## Rh2TaMg (No. 139)
vdW-DF3-opt2 results
calculated band-gap energy: 0.00 eV

## SrTcO3 (C2/m)
MGGAC results
calculated band-gap energy: 0.75 eV

## InNi3 (No. 194), (0001) surface, 4.2 Å film
HSE12s results
calculated band-gap energy: 0.00 eV
expt.: bulk InNi3 (P63/mmc): band gap = 0 eV (a metal, no gap)

## Nb2TaSe6H3 (No. 8)
r2SCAN+D3(BJ) results
calculated band-gap energy: 1.63 eV

## AgCNTe (No. 58)
TPSS results
calculated band-gap energy: 1.89 eV

## AlPt2Ba2 (No. 166), (10-10) surface, 7.5 Å film
SCAN+rVV10 results
calculated band-gap energy: 0.00 eV

## GaSF (No. 156)
HSE06+D3(BJ) results
calculated band-gap energy: 4.60 eV

## TiV6Mn2 (C2/m), (100) surface, 17.6 Å film
HSE06 results
calculated band-gap energy: 0.00 eV

## Ti2Ge (No. 189)
OFR2 results
calculated band-gap energy: 0.00 eV

## Cr5V3 (No. 123), (110) surface, 10.1 Å film
HSE06 results
calculated band-gap energy: 0.00 eV

## In3Pd4Mg2 (No. 164), (11-20) surface, 4.5 Å film
HSE06 results
calculated band-gap energy: 0.00 eV

## Zn2AuTi (No. 216), (110) surface, 8.8 Å film
rev-vdW-DF2 results
calculated band-gap energy: 0.00 eV

## Al2Ru (No. 139), (001) surface, 8.4 Å film
PBEsol+DMFT results
calculated band-gap energy: 0.00 eV
expt.: bulk Al2Ru (Fddd): band gap = 0.3 eV (polycrystal, 95% dense, Arrhenius fit of resistivity above 500 K)

## MnCrY2O6 (No. 14), (010) surface, 8.5 Å film
HSE06 results
remark: not the ground state
calculated band-gap energy: 2.69 eV

## PdNi (C2/m), (001) surface, 13.0 Å film
PBEsol results
calculated band-gap energy: 0.00 eV

## In2Ca2SrGe (No. 63)
HISS results
calculated band-gap energy: 0.00 eV

## YBiO4 (C2/c)
r2SCAN+D3(BJ) results
calculated band-gap energy: 1.25 eV

## In6N5As (No. 157)
HSE06 results
calculated band-gap energy: 0.36 eV

## MoWTaSi6 (No. 107)
PBEsol results
calculated band-gap energy: 0.00 eV

## Zn2NbMg (No. 123), (110) surface, 6.2 Å film
HSE06 results
calculated band-gap energy: 0.00 eV

## CuHf3C (No. 63), (110) surface, 6.3 Å film
HSE06 results
calculated band-gap energy: 0.00 eV

## Fe2ScYCGe2 (No. 8), (010) surface, 9.6 Å film
r2SCAN results
remark: doubtful
calculated band-gap energy: 0.00 eV

## Ta2AgAl3 (P63/mmc), (10-10) surface, 9.0 Å film
r2SCAN results
calculated band-gap energy: 0.00 eV

## CuCo (No. 166), (0001) surface, 16.4 Å film
HSE06 results
calculated band-gap energy: 0.00 eV

## SnHf2 (No. 63)
optB88-vdW results
calculated band-gap energy: 0.00 eV

## NiAgCu4 (P-3m1)
HSE06 results
calculated band-gap energy: 0.00 eV

## Al2ScTe4 (No. 74)
r2SCAN results
calculated band-gap energy: 0.00 eV

## Ga2Zn7Sc3 (No. 12), (100) surface, 12.7 Å film
PBEsol results
calculated band-gap energy: 0.00 eV

## NbWMo2 (Immm)
HISS results
calculated band-gap energy: 0.00 eV

## AlB3P2As2 (No. 156), (11-20) surface, 8.4 Å film
HSE06 results
calculated band-gap energy: 1.03 eV

## Fe3CrSb4 (No. 164), (10-10) surface, 3.4 Å film
HSE06 results
calculated band-gap energy: 0.00 eV

## CdHgZn3Te5 (Cm), (010) surface, 6.6 Å film
HSE06 results
calculated band-gap energy: 2.23 eV